## La2RuAlO6 (No. 148)
GGA-PBE results
magnetic moment: 0.10 μB per atom

## Ba3WSe6 (No. 225)
r²SCAN results
V/N: 33.0 Å3/atom

## L12 LaPb3, biaxial ε_∥ = -1%, (001) plane
r2SCAN+SOC results
remark: doubtful
avg. Fermi velocity v_F: 4.330 10⁵ m/s

## ordered Hf0.25Zr0.75O2 (No. 111), biaxial ε_∥ = -2%, (110) plane
GGA-PBE results
electron effective mass m*: 0.87 m0

## YIn2AlO6 (No. 146), uniaxial strain ∥ [0001]: +0.8%
r²SCAN results
unit-cell parameter a: 5.377 angstrom
cell length c: 14.49 angstrom
density: 6.060 g cm⁻³
average nearest-neighbour interatomic distance: 2.010 angstrom
min. In–1NN distance: 2.110 angstrom
longest In–X distance (X = first-shell neighbor): 2.304 angstrom

## La4PdZnO8 (No. 12)
MACE-MPA-0 (machine-learned potential) results
V/N: 15.7 Å3/atom

## CaRu2HfO6 (No. 155)
GGA-PBEsol results
calculated bandgap energy: 0.00 eV

## Ba2ZrGeO6 (Amm2)
PBE0@PBE results
calculated lowest direct bandgap: 4.851 eV

## Ce2SnSiO8 (No. 119), biaxial ε_∥ = +1%, (110) plane
GGA-PBE results
energy relative to the unstrained structure: 1.514 meV atom⁻¹
average in-plane stress (σ_xx + σ_yy)/2 (tensile > 0): 1.683 GPa

## In3Ga2AlSb6 (No. 8)
GGA-PBEsol results
V/N: 31.6 Å3/atom

## NbO (No. 221)
r²SCAN results
density of states within about 0.2 eV of the Fermi energy: 0.334 states/eV per atom

## LiAlW2O8 (No. 3), biaxial ε_∥ = -1.5%, (100) plane
PET-OMAD-S (machine-learned potential) results
V/N: 10.1 Å3/atom

## HfSSe (No. 156), uniaxial strain ∥ [1-100]: -0.75%
HSE06@PBE results
calculated lowest direct bandgap: 2.451 eV

## Sb2Te3, 2D slab
PBE+D4 results
average two-dimensional elastic modulus E_2D: 59.43 N/m

## GaP (No. 166), biaxial ε_∥ = +1.2%, (0001) plane
r²SCAN results
V/N: 20.7 Å3/atom
experimental value: unstrained GaP (F-43m): volume = 20.24 Å³/atom (diffraction)

## Fe3RuPtNi (No. 99)
GGA-PBEsol results
remark: not the ground state
ΔE_f: 0.09 eV per atom

## ordered GaP0.4As0.6 (No. 160), uniaxial strain ∥ [11-20]: +2.25%
PBE+D3(BJ) results
calculated bandgap energy: 0.69 eV
experimental value: unstrained GaP0.4As0.6 (alloy, F-43m): band gap = 1.91 eV (300 K)

## AlBN2 (No. 156), uniaxial strain ∥ [0001]: +1.2%
GGA-PBEsol results
lowest zone-centre optic mode frequency (negative when imaginary): 301.4 cm-1
orientationally averaged electronic relative permittivity ε_r,∞: 4.981
polarization-averaged long-wavelength refractive index: 2.232
refractive index difference n_e − n_o: 0.027

## Pb3ZnSe4 (P3m1)
HSE results
calculated lowest direct bandgap: 1.791 eV

## HfZrC2 (R-3m), +1.8% shear strain between [0001] and [1-100]
GGA-PBEsol results
average nearest-neighbour interatomic distance: 2.306 angstrom
min. Zr–1NN distance: 2.318 angstrom
longest Zr–X distance (X = first-shell neighbor): 2.352 angstrom

## Cu2AlGaO4 (No. 164), biaxial ε_∥ = -3%, (0001) plane
HSE results
calculated lowest direct bandgap: 3.878 eV

## Na2TaNbO6 (No. 225), under uniaxial strain of +2% in the [110] direction, other dimensions fixed
GGA-PBEsol results
remark: doubtful
electron effective mass m*: 0.40 m0

## ScGaSb2 (No. 20)
PET-OMat-S (machine-learned potential) results
V/N: 23.9 Å3/atom

## Zn2AsI (P-6m2), at 0.5 GPa
GGA-PBEsol results
unit-cell parameter a: 3.871 angstrom
cell length c: 6.639 angstrom
density: 6.411 g cm⁻³
average nearest-neighbour interatomic distance: 2.686 angstrom
min. I–1NN distance: 3.022 angstrom
longest I–X distance (X = first-shell neighbor): 3.022 angstrom

## Nb3Co3Ge2Si (No. 189)
GGA-PBE results
density of states within about 0.2 eV of the Fermi energy: 0.690 states/eV per atom
spin polarization ratio near the Fermi energy: 11.15 %
highest spin magnetic moment among all atomic sites: 0.489 μB

## 4H-SiC, ε_biax = -4.5% in the (0001) plane, all other strains zero
GFN1-xTB (tight binding) results
energy relative to the unstrained structure: 82.09 meV atom⁻¹
average in-plane stress (σ_xx + σ_yy)/2 (tensile > 0): -28.36 GPa

## LaMnZn2 (No. 123), biaxial ε_∥ = -2.25%, (001) plane
r²SCAN results
magnetic moment: 0.90 μB per atom

## VOF (R-3)
LDA results
ΔE_f: -2.66 eV per atom

## VSnHfSe6 (P3m1), on the lattice of VSnPtSe6
GGA-PBE results
density of states within about 0.2 eV of the Fermi energy: 0.350 states/eV per atom
spin polarization ratio near the Fermi energy: 69.67 %
highest spin magnetic moment among all atomic sites: 1.895 μB

## Ga3Al3NAs5 (Pmm2), -0.8% biaxial strain in the (001) plane
optB88-vdW results
directionally averaged hole effective mass (harmonic mean): 0.138 m0

## KCuH2O2 (No. 5), under 10 GPa pressure
PBE+D3(BJ) results
electron effective mass m*: 0.72 m0

## wurtzite GaN (P63mc)
GFN1-xTB (tight binding) results
remark: without LO-TO splitting
highest optical phonon frequency at Γ: 461 cm-1
experimental value: highest zone-centre phonon = 692 cm⁻¹ (300 K, inelastic x-ray scattering)